DFT results

1. TiTaO4 (P-4m2), at 4.5 GPa: PBEsol a-axis length 3.441 Å, lattice parameter c 4.984 Å, mass per unit volume 8.238 g cm⁻³, average nearest-neighbor distance 1.975 Å, avg. NN distance at the Ti site (8 neighbors) 2.146 Å
2. AlIn3P4 (Cm, No. 8), -0.8% uniaxial deformation along [001]: r2SCAN a-axis length 13.61 Å, cell length b 4.105 Å, lattice parameter c 7.039 Å, mass per unit volume 4.250 g cm⁻³, average nearest-neighbor distance 2.455 Å, d_min(Al–first shell) 2.365 Å
3. GeO4Zr (Cmmm, No. 65): PBEsol a-axis length 6.537 Å, cell length b 6.678 Å, lattice parameter c 3.060 Å, mass per unit volume 5.664 g cm⁻³, average nearest-neighbor distance 1.942 Å, d_min(O–first shell) 1.891 Å
4. CaCu2O4Sr (P4/mmm, No. 123), under biaxial strain of -3% in the (110) plane: PBEsol a-axis length 3.830 Å, lattice parameter c 6.389 Å, mass per unit volume 5.656 g cm⁻³, average nearest-neighbor distance 2.060 Å, d_min(Sr–first shell) 2.550 Å, largest Sr–ligand distance in the first coordination shell 2.550 Å
5. NaCl-type INa, -1.5% uniaxial deformation along [111]: PBEsol a-axis length 6.387 Å, mass per unit volume 3.822 g cm⁻³, average nearest-neighbor distance 3.193 Å, d_min(I–first shell) 3.193 Å, largest I–ligand distance in the first coordination shell 3.193 Å, mean ε_trans 0.500 %; vs experiment: INa (Fm-3m): density 3.67 g/cm³ (undoped); unstrained INa (Fm-3m): a = 6.47 Å
6. Sr2PtO2S2 (Imm2), +0.5% uniaxial strain along [001]: PBE a-axis length 4.122 Å, cell length b 4.595 Å, lattice parameter c 14.23 Å, mass per unit volume 5.747 g cm⁻³, average nearest-neighbor distance 2.287 Å, d_min(O–first shell) 2.050 Å
7. GaInTe2 (P4/mmm, No. 123): PBEsol a-axis length 4.255 Å, lattice parameter c 5.975 Å, mass per unit volume 6.749 g cm⁻³, average nearest-neighbor distance 2.988 Å
8. Nb3Zr (Cmmm, No. 65), under biaxial strain of -1.2% in the (001) plane: PBEsol a-axis length 3.258 Å, cell length b 4.722 Å, lattice parameter c 9.551 Å, mass per unit volume 8.362 g cm⁻³, average nearest-neighbor distance 2.803 Å, d_min(Zr–first shell) 2.868 Å
9. Sr2HgB2O6 (R-3m), -1% biaxial strain in the (0001) plane: r2SCAN a-axis length 5.214 Å, lattice parameter c 18.23 Å, mass per unit volume 5.727 g cm⁻³, average nearest-neighbor distance 1.702 Å, d_min(B–first shell) 1.380 Å, largest B–ligand distance in the first coordination shell 1.380 Å
10. InO3Sc (R3c, No. 161), at 6 GPa: PBEsol a-axis length 5.366 Å, lattice parameter c 14.20 Å, mass per unit volume 5.844 g cm⁻³, average nearest-neighbor distance 2.053 Å, d_min(Sc–first shell) 2.039 Å, largest Sc–ligand distance in the first coordination shell 2.169 Å
11. Cd3MgO4 (Amm2, No. 38): r2SCAN a-axis length 3.513 Å, cell length b 8.686 Å, lattice parameter c 8.318 Å, mass per unit volume 5.568 g cm⁻³, average nearest-neighbor distance 2.076 Å
12. O4TiZr (I-4m2, No. 119), under biaxial strain of +2% in the (001) plane: LDA a-axis length 3.938 Å, lattice parameter c 9.815 Å, mass per unit volume 4.432 g cm⁻³, average nearest-neighbor distance 1.972 Å, d_min(Ti–first shell) 1.935 Å, largest Ti–ligand distance in the first coordination shell 1.995 Å; vs experiment: unstrained O4TiZr (orthorhombic, Pbcn): density 5.15 g/cm³ (theoretical density from unit cell)
13. HfNbO4 (P-4m2, No. 115), at 5 GPa: PBEsol a-axis length 3.521 Å, lattice parameter c 4.986 Å, mass per unit volume 9.010 g cm⁻³, average nearest-neighbor distance 2.044 Å, d_min(Hf–first shell) 2.054 Å, largest Hf–ligand distance in the first coordination shell 2.297 Å
14. Ga2SeTe (P-3m1, No. 164): PBE+D3(BJ) a-axis length 3.933 Å, lattice parameter c 32.55 Å, mass per unit volume 5.269 g cm⁻³, average nearest-neighbor distance 2.517 Å, d_min(Te–first shell) 2.640 Å, largest Te–ligand distance in the first coordination shell 2.641 Å
15. MoN3W2 (Imm2, No. 44), under biaxial strain of +2.4% in the (001) plane: r2SCAN a-axis length 2.929 Å, cell length b 17.69 Å, lattice parameter c 4.881 Å, mass per unit volume 13.28 g cm⁻³, average nearest-neighbor distance 2.171 Å, d_min(W–first shell) 2.147 Å
16. AlO4ScZn (R3m, No. 160), under biaxial strain of -0.75% in the (0001) plane: LDA a-axis length 3.165 Å, lattice parameter c 25.20 Å, mass per unit volume 4.588 g cm⁻³, average nearest-neighbor distance 1.905 Å, d_min(Zn–first shell) 1.924 Å, largest Zn–ligand distance in the first coordination shell 1.951 Å
17. rutile F2Mg (P4_2/mnm, No. 136), under biaxial strain of -1.5% in the (001) plane: PBE a-axis length 4.614 Å, lattice parameter c 3.114 Å, mass per unit volume 3.121 g cm⁻³, average nearest-neighbor distance 1.980 Å, d_min(F–first shell) 1.980 Å, largest F–ligand distance in the first coordination shell 2.017 Å; vs experiment: unstrained F2Mg (rutile, P42/mnm): a = 4.64, c = 3.06 Å; unstrained F2Mg (sellaite, P42/mnm): density 3.15 g/cm³ (specific gravity)
18. Cl3K2Na (I4/mmm, No. 139), under biaxial strain of -3% in the (001) plane: PBE a-axis length 4.250 Å, lattice parameter c 18.53 Å, mass per unit volume 2.059 g cm⁻³, average nearest-neighbor distance 2.973 Å, d_min(Na–first shell) 2.938 Å, largest Na–ligand distance in the first coordination shell 3.005 Å
19. LaCuNCl (R3m): PBE a-axis length 4.011 Å, lattice parameter c 20.19 Å, mass per unit volume 4.460 g cm⁻³, average nearest-neighbor distance 2.053 Å, d_min(La–first shell) 2.404 Å, largest La–ligand distance in the first coordination shell 2.404 Å
20. AlIn2Sb3 (I-4m2, No. 119): r2SCAN a-axis length 4.543 Å, lattice parameter c 19.30 Å, mass per unit volume 5.185 g cm⁻³, average nearest-neighbor distance 2.763 Å
21. Hg3MgTe5Zn (Imm2, No. 44), under biaxial strain of -0.75% in the (100) plane: PBEsol a-axis length 4.574 Å, cell length b 4.510 Å, lattice parameter c 31.68 Å, mass per unit volume 6.756 g cm⁻³, average nearest-neighbor distance 2.750 Å, d_min(Zn–first shell) 2.655 Å
22. Nd4NiCd (F-43m): PBE a-axis length 13.94 Å; vs experiment: a = 13.84 Å (Guinier powder X-ray diffraction)
23. Ni2Pd (Immm, No. 71), under biaxial strain of -1% in the (010) plane: PBEsol a-axis length 2.579 Å, cell length b 3.572 Å, lattice parameter c 7.699 Å, mass per unit volume 10.48 g cm⁻³, average nearest-neighbor distance 2.516 Å, d_min(Pd–first shell) 2.527 Å
24. AlO4Ta (Cmc2_1, No. 36), under biaxial strain of +1.5% in the (001) plane: PBEsol a-axis length 3.679 Å, cell length b 16.19 Å, lattice parameter c 4.845 Å, mass per unit volume 6.261 g cm⁻³, average nearest-neighbor distance 1.847 Å, d_min(Al–first shell) 1.809 Å; vs experiment: unstrained AlO4Ta (alumotantite, Pbcn): density 7.47 g/cm³